DFT results

Zr$_3$C$_2$ [R-3c] by DFT (r2SCAN) -> theoretical bandgap 0.0 eV
Mg$_2$ScSn [P4/mmm] by r2SCAN+SOC -> density of states N(E) averaged over approximately E$_F$ ± 0.2 eV 0.350 states/eV per atom, ⟨v$_F$⟩ 6.753 10⁵ m/s
In$_5$Ga$_2$P$_5$As$_2$ [R3m], at 3 GPa by SevenNet-0 (machine-learned potential) -> lowest optical-branch frequency at the BZ center (negative for an imaginary mode) 24.97 cm-1
AgAuCuTaTe$_4$ [P222] by hybrid DFT (HSE06) -> formation enthalpy -0.4 eV atom⁻¹
GaAl$_3$BAs$_5$ [R3m] by PBE0 -> theoretical minimum vertical band gap 1.626 eV
BaCu$_2$Ga$_2$ [I4/mmm] by DFT (r2SCAN) -> formation enthalpy -0.2 eV atom⁻¹
Y$_2$S$_2$Te [Immm] by DFT-PBEsol -> highest phonon frequency at q = 0 for the cell used in the calculation 315.8 cm-1
ordered CaS$_{0.25}$Se$_{0.75}$ [P4/mmm] by DFT (LDA) -> volume 24 Å³/atom
TaRh$_2$Zn [I4/mmm] by hybrid DFT (HSE06) -> density of states N(E) averaged over approximately E$_F$ ± 0.2 eV 0.247 states/eV per atom, ⟨v$_F$⟩ 7.964 10⁵ m/s
Y3Ag3ZrTe8 [R-3m] by DFT-PBEsol -> volume 29 Å³/atom
SrIn2I4 [C2/m], at 2 GPa by hybrid DFT (HSE06) -> volume 39 Å³/atom
Hf$_4$Ru [I4/m], at 6 GPa by DFT (r2SCAN) -> unit-cell edge length a 7.695 angstrom, unit-cell parameter c 3.233 angstrom, theoretical density 14.14 g/cm^3, average nearest-neighbor distance 2.762 angstrom, average distance from the Ru site to its 8 nearest neighbors 2.762 angstrom
gamma-nitrogen (N), at 1 GPa by v2-sregTM -> theoretical bandgap 6.6 eV [expt.: N2 (Pa-3): optical gap = 8.5 eV (film, 6 K, VUV absorption)]
Ti$_2$VCN$_2$ [I4/mmm] by DFT-PBEsol -> second-order elastic constant C$_{33}$ 578.5 GPa, second-order elastic constant C$_{44}$ 171.2 GPa, VRH Poisson's ratio 0.226, v$_L$ (polycrystal) 10.06 km/s, S-wave velocity of the polycrystalline material 5.990 km/s, θ$_D$^el 943.8 K
LaMg [Cmcm], fixed LaIn cell by SG4 (remark: without LO-TO splitting) -> top zone-centre optical mode 279 cm-1
Al6BAs7 [R3m] by PET-MAD-S 1.6 (machine-learned potential) (remark: without LO-TO splitting) -> top zone-centre optical mode 618 cm-1